{"formula": "NbWSi4", "sg": "No. 38", "case": "+2.4% (010) biaxial strain", "xc": "PET-OMAD-S (machine-learned potential)", "volume [Å³ per atom]": 14}
{"formula": "WC-type niobium(III) nitride", "xc": "r2SCAN meta-GGA", "density of states within about 0.2 eV of the Fermi level [states/eV per atom]": 0.090}
{"formula": "Pt7Ni", "sg": "No. 10", "xc": "DFT (PBEsol)", "density of states within about 0.2 eV of the Fermi level [states/eV per atom]": 1.696, "spin polarisation near the Fermi level [%]": -20.78, "largest spin moment on one atom [μB]": 0.761}
{"formula": "ordered W0.5Mo0.5N", "sg": "No. 156", "xc": "DFT (PBE)", "volume [Å³ per atom]": 12}
{"formula": "TaNb2B2", "sg": "No. 127", "case": "+1.5% (001) biaxial strain", "xc": "DFT-LDA", "density of states within about 0.2 eV of the Fermi level [states/eV per atom]": 0.293}
{"formula": "BaTiS3 (barium titanium trisulfide)", "sg": "No. 160", "xc": "HSE03", "computed band gap [eV]": 0.6, "experiment": "BaTiS3 (hexagonal, P63cm): band gap 0.3 eV (approximate value)"}
{"formula": "PaN (protactinium mononitride)", "sg": "No. 194", "xc": "revTPSS", "remark": "doubtful", "mean Fermi velocity [10⁵ m/s]": 3.109}
{"formula": "CuPt-ordered In0.5Ga0.5P", "case": "+1.5% strain applied along the [0001] axis", "xc": "DFT (PBEsol)", "lowest optical phonon at the zone centre (negative if imaginary) [cm⁻¹]": 64.73}
{"formula": "GeSi3", "sg": "P21/m", "case": "at 1.5 GPa", "xc": "DFT (PBE)", "lattice constant a [Å]": 6.397, "lattice constant b [Å]": 3.873, "lattice constant c [Å]": 6.705, "density [g/cm³]": 3.137, "mean distance to the nearest neighbour [Å]": 2.366, "shortest distance from Ge to its first shell of neighbours [Å]": 2.386}
{"formula": "AuIn4", "sg": "C2/m", "xc": "WC", "density of states within about 0.2 eV of the Fermi level [states/eV per atom]": 0.415}
{"formula": "CaCu2P2", "sg": "No. 139", "case": "at the lattice parameters of CaPd2P2", "xc": "DFT (PBEsol)", "density of states within about 0.2 eV of the Fermi level [states/eV per atom]": 0.271}
{"formula": "GeBrI", "case": "ultrathin sheet, isotropic in-plane strain of +0.5%", "xc": "DFT (PBEsol)", "energy relative to the unstrained cell [meV/atom]": 0.189, "mean in-plane stress, positive in tension [N/m]": 0.164}
{"formula": "ordered Ta0.5Nb0.5Al3", "sg": "No. 12", "case": "+3.6% biaxial strain parallel to (001), zero out-of-plane strain", "xc": "PET-MAD-S 1.6 (machine-learned potential)", "energy relative to the unstrained cell [meV/atom]": 35.73, "mean in-plane stress, positive in tension [GPa]": 9.382}
{"formula": "delafossite silver nickel oxide", "sg": "No. 166", "case": "-2.4% strain applied along the [11-20] axis", "xc": "WC", "density of states within about 0.2 eV of the Fermi level [states/eV per atom]": 0.490, "mean Fermi velocity [10⁵ m/s]": 2.469, "spin polarisation near the Fermi level [%]": 60.14, "largest spin moment on one atom [μB]": 0.640, "experiment": "unstrained AgNiO2 (2H hexagonal, charge-ordered sqrt3 x sqrt3 cell, P6322): ordered moment 1.522 μB (for Ni, 4 K, neutron powder diffraction)"}
{"formula": "HfPtSi", "sg": "F-43m", "xc": "LAK", "bulk modulus [GPa]": 168}
{"formula": "BaSr2O3", "sg": "P-3m1", "case": "-2% uniaxial strain along [0001]", "xc": "HSE06@PBE", "computed band gap [eV]": 4.3}